Simulation summary

ordered W$_{0.625}$Mo$_{0.375}$ (#3) by EAM (force field) -> cell volume per atom 15.8 A^3/atom
BaSrZr$_2$O$_6$ (#123), +0.8% uniaxial deformation along [001] by rigid-ion Morse (force field) -> cell volume per atom 14.7 A^3/atom
TiMoSi$_4$ (#22), -2% uniaxial deformation along [100] by MACE-MPA-0 (machine-learned potential) -> cell volume per atom 13.6 A^3/atom
Sb$_2$Se$_2$Te (#166) by r2SCAN+D3(BJ) -> cell volume per atom 28.8 A^3/atom; vs experiment: Sb2Se2Te (R3m): volume 28.79 Å³/atom (diffraction)